Calculated properties

Within rev-vdW-DF2, ScOCl (R-3m) is found to have a formation energy of -3.17 eV atom⁻¹. Experimentally, ScOCl (Pmmn) has a formation enthalpy of -957.3 kJ/mol, or -3.307 eV/atom (298 K).
Within r2SCAN+U, ScWO4 (Cmmm) is found to have a formation energy of -2.92 eV atom⁻¹.
Within r²SCAN, Th2GeTe (R-3m) is found to have a formation energy of -1.18 eV atom⁻¹.
Within r²SCAN, Li2AuGa (F-43m) is found to have a formation energy of -0.53 eV atom⁻¹.
Within r2SCAN+rVV10, PbPdF4 (I4/mcm) is found to have a formation energy of -2.01 eV atom⁻¹.
Within GGA-PBEsol, Hf3Zr3TcSb2 (P-62m) is found to have a formation energy of -0.54 eV atom⁻¹.
Within GGA-PBE, Mg4AlB (P6/mmm) is found to have a formation energy of 0.34 eV atom⁻¹.
TlPo2 (I4/mmm) was studied in r2SCAN+rVV10, where its formation energy equals -0.09 eV atom⁻¹.
CaTi3N4 (R-3m) was studied in r²SCAN, where its formation energy equals -1.78 eV atom⁻¹.
Within GGA-PBE, Th2PaPt4 (I-42d) is found to have a formation energy of -1.10 eV atom⁻¹.
Na2(NO2)(NO3) (P1) was studied in r²SCAN, where its formation energy equals -0.93 eV atom⁻¹.
SnCl2 (Fm-3m) was studied in r2SCAN+rVV10, where its formation energy equals -1.15 eV atom⁻¹. When SnCl2 (Pnma) is measured, the formation enthalpy is -328 kJ/mol, or -1.13 eV/atom (298 K).
Within r2SCAN+rVV10, Cs4PtAu3 (P2/m) is found to have a formation energy of -0.27 eV atom⁻¹.
Within r2SCAN+rVV10, Cu2SnS3 (Cc) is found to have a formation energy of -0.43 eV atom⁻¹. As measured, it has a formation enthalpy of -264 kJ/mol (from its formation enthalpy from sulphides).
Within r²SCAN, Ba2PbTiO6 (Fm-3m) is found to have a formation energy of -2.66 eV atom⁻¹.
Within r2SCAN+rVV10, SbAsI3Br3 (R3) is found to have a formation energy of -0.41 eV atom⁻¹.